Calculated properties

Q: What does RPBE give for cerium hexaboride (CeB$_6$) in Pm$\bar{3}$m?
A: The mean atomic volume is 10 Å³/atom.
In the lab, it shows a volume of 10.12 Å³/atom (165 K, diffraction).

Task: estimate the revPBE+D3 result for β-potassium sulfate.
Answer: mean atomic volume 16 Å³/atom
Experimentally, it has a volume of 15.52 Å³/atom (296 K, diffraction).

Task: estimate the DFT-PBEsol result for yttrium gallium garnet (Y$_3$Ga$_5$O$_{12}$) in Ia$\bar{3}$d.
Answer: mean atomic volume 12 Å³/atom
In the lab, it shows a volume of 11.55 Å³/atom (diffraction).

Q: What does PBE+D3 give for cubic lanthanum oxide in Ia$\bar{3}$?
A: The mean atomic volume is 18 Å³/atom.
Measurements on it find a volume of 18.62 Å³/atom (diffraction).

Task: estimate the r2SCAN0 result for monoclinic potassium chlorate in P2$_1$/m.
Answer: mean atomic volume 17 Å³/atom
Measurements on it find a volume of 17.05 Å³/atom (diffraction).

Q: What does MS2 give for CsCuS$_6$ in P$\bar{1}$?
A: The mean atomic volume is 27 Å³/atom.
Measurements on it find a volume of 25.24 Å³/atom (diffraction).

Task: estimate the r2SCAN0 result for double perovskite lanthanum magnesium titanate.
Answer: mean atomic volume 12 Å³/atom
Experiment gives it a volume of 12.10 Å³/atom (diffraction).

Task: estimate the BLYP result for YSi2 in P6/mmm.
Answer: mean atomic volume 20 Å³/atom
In the lab, YSi2 (P6/mmm) shows a volume of 17.53 Å³/atom (diffraction).

Q: What does RPBE give for Ba$_2$O$_7$Si$_2$Zn in C2/c?
A: The mean atomic volume is 16 Å³/atom.
As measured, it has a volume of 14.81 Å³/atom (293 K, diffraction).

Task: estimate the optB88-vdW result for lanthanum oxysulfate (La$_2$O$_2$(SO$_4$)) in C2/c.
Answer: mean atomic volume 14 Å³/atom

Task: estimate the r2SCAN+D3 result for L21 GaMnNi$_2$.
Answer: mean atomic volume 12 Å³/atom

Task: estimate the r2SCAN+rVV10 result for stibiocolumbite (NbO$_4$Sb).
Answer: mean atomic volume 13 Å³/atom
As measured, it has a volume of 13.47 Å³/atom (diffraction).